DFT results

With r2SCAN meta-GGA, we obtain for Y2Ir2In (Immm) (+3% biaxial strain in the (100) plane) a wavenumber of the lowest-lying optical phonon at the Brillouin zone centre (negative if imaginary) of 79.14 1/cm.
Calculations on In2Ga2N3As (Pmm2) with GFN1-xTB (tight binding) (remark: without LO-TO splitting) yield a highest phonon wavenumber at q = 0 (without LO–TO splitting) of 437 1/cm.
Calculations on AlGaN₂ (#166) (under 4 GPa pressure) with r2SCAN-L yield a cell volume per atom of 8.7 Å3/atom.
With WC, we obtain for cubic BAs (#216) (+1% uniaxial strain parallel to [001]) an elastic strain energy of 0.930 meV per atom and a σ (uniaxial, tension positive) of 2.485 GPa.
With r2SCAN+rVV10, we obtain for Ca₃Sr₃GeS₈ (#166) an effective mass of electrons of 0.35 m_e.
Calculations on TaTiGe (#139) with DFT (PBEsol) yield a compression modulus of 158 GPa.
With HSE06 hybrid DFT, we obtain for Mn₃HgS₂Te₂ (#160) (remark: not the ground state) a formation energy of -0.75 eV per atom.
Calculations on ZnNiY₂ (#123) with DFT (PBEsol) yield a wavenumber of the lowest-lying optical phonon at the Brillouin zone centre (negative if imaginary) of 95.33 1/cm.
Calculations on GaAgZr (#216) with vdW-DF-cx yield a formation energy of -0.13 eV per atom.
With MACE-MPA-0 (machine-learned potential), we obtain for AlGa₄Sb₃As₂ (#44) a cell volume per atom of 27.3 Å3/atom.
Calculations on BAl3Sb4 (R3m) with r2SCAN meta-GGA yield a unit-cell parameter a of 4.212 Å, a c-axis lattice parameter of 41.74 Å, a density of 4.496 g cm⁻³, an avg. NN distance rNN of 2.527 Å, a minimum first-shell coordination distance d_min of Al of 2.620 Å and a maximum distance from Al to its first-shell neighbors of 2.678 Å.
With vdW-DF-C09, we obtain for NaMgCuF6 (P312) a net magnetic moment μ of 0.22 μB/atom.
Calculations on NiCu₂SiSe₄ (#42) with r2SCAN meta-GGA yield a density of states within about 0.4 eV of the Fermi energy of 0.454 states/eV per atom and a largest local magnetic moment (spin contribution) of 0.949 μ_B.
With AM05, we obtain for HgTe (#154) (-1% (112̄0) biaxial strain) a cell volume per atom of 28.0 Å3/atom. In experiments on unstrained HgTe (F-43m), the volume is 33.70 Å³/atom (diffraction).
Calculations on In₄Ba₃O₉ (#148) with rVV10 (remark: doubtful: it includes the strain energy of another functional's geometry) yield a formation energy of -2.15 eV per atom.
Calculations on Al₆N₅P (#157) (+2.4% (0001) biaxial strain) with HSE06 hybrid DFT yield a computed band gap of 4.06 eV.